NaP2BiSe6 in P21, #4 by revPBE+D3(BJ) (remark: doubtful: the k-points may have missed a band edge, or a crossing of bands) -> calculated E_gap 1.7 eV
SrZrO3 in Cm, #8 by HSE06@PBE -> calculated E_gap 5.4 eV
Hf3SiO8 in P2/m by PBEsol -> calculated E_gap 2.9 eV
AlB2N3 in P3m1, #156 by r2SCAN -> calculated E_gap 0.0 eV
W2Mo2S3Se5 in P3m1, #156, -2% biaxial strain in the (0001) plane by GFN1-xTB (tight binding) -> calculated E_gap 1.0 eV
Sn2SeTe in Amm2, #38, +3% biaxial strain in the (001) plane, other dimensions held by PBE0 -> calculated E_gap 1.2 eV
Hf3ZrS6Se2 in Cm, #8 by vdW-DF-C09 -> calculated E_gap 0.4 eV
SnWO5 in Pm, #6 by PBE -> calculated E_gap 0.5 eV
Sr2ZrTiO6 in I4/m, #87, at 6 GPa by TPSS -> calculated E_gap 3.1 eV
Al3As2Sb in P3m1, +1.5% uniaxial strain along [1-100] by LDA -> calculated E_gap 0.2 eV
Hf3SnS8 in I-42m, #121 by PBEsol -> calculated E_gap 1.0 eV
stishovite (SiO2) in P42/mnm by HSE06@PBE -> calculated E_gap 7.8 eV [experiment: optical gap = 8.75 eV (single crystal, 290 K, optical absorption threshold)]
schuetteite (Hg3SO6) in P3121, #152, +2.4% biaxial strain in the (0001) plane, other dimensions held by HSE06@PBE -> calculated E_gap 1.8 eV
BaSnSe2Te in R3m, #160 by HSE06 -> calculated E_gap 0.0 eV
PtNiGeSi in P21/m, #11, +3% uniaxial strain along [100] by PBEsol -> calculated E_gap 0.0 eV
Nb3Co3SnGeSi2 in Pm, #6 by r2SCAN -> calculated E_gap 0.0 eV
Sc2In2GaN5 in R3m, #160, +0.75% biaxial strain in the (0001) plane by BLYP -> calculated E_gap 1.1 eV
ZrTi7N4 in Cm, #8 by LDA -> calculated E_gap 0.0 eV
PtNi3Al4 in P4/mmm, +5.4% shear strain between [001] and [110] by LDA -> calculated E_gap 0.0 eV
BaZn2As2 in Pnma, -3% uniaxial strain along [100] by PBE+D3(BJ) -> calculated E_gap 0.0 eV [experiment: unstrained BaZn2As2 (tetragonal ThCr2Si2-type (beta), I4/mmm): band gap = 0.23 eV (ceramic, four-probe dc conductivity)]
rock-salt AgBr by HSE06 -> calculated E_gap 1.9 eV [experiment: band gap = 2.5 eV (powder, UV-vis diffuse reflectance)]
Pb4Nb2O9 in P-3m1, #164 by PBE0@PBE -> calculated E_gap 4.2 eV
hexagonal HfB2, +1.6% biaxial strain in the (0001) plane by PBEsol -> calculated E_gap 0.0 eV [experiment: unstrained HfB2 (P6/mmm): band gap = 0 eV (a metal, no gap)]
CaFe2Se4 in I41/amd by AM05 -> calculated E_gap 0.0 eV
w-BN in P63mc, +1.5% biaxial strain in the (0001) plane by GW (G0W0 from PBE) -> calculated E_gap 6.9 eV [experiment: unstrained BN (phase not stated): band gap = 6.4 eV (300 K, indirect)]
MgHgCl4 in P-4m2, #115 by r2SCAN+D4 -> calculated E_gap 2.8 eV
InGaAl6N8 in Pm, #6 by r2SCAN -> calculated E_gap 3.0 eV
GaSb in P4/mmm, #123 by SCAN -> calculated E_gap 0.0 eV [experiment: GaSb (cubic, F-43m): band gap = 0.72 eV (300 K)]
Hf3CN2 in P-3m1, #164, +1.6% biaxial strain in the (0001) plane, other dimensions held by PBE -> calculated E_gap 0.0 eV
In6P5As in R3, #146 by HSE06@PBE -> calculated E_gap 0.9 eV
Cd2Sn2S3Te in P3m1, #156 by r2SCAN -> calculated E_gap 0.0 eV
InAlAsSb in R3m, #160 by AM05 (remark: doubtful: the gap is so narrow that the bands may be crossed or inverted) -> calculated E_gap 0.0 eV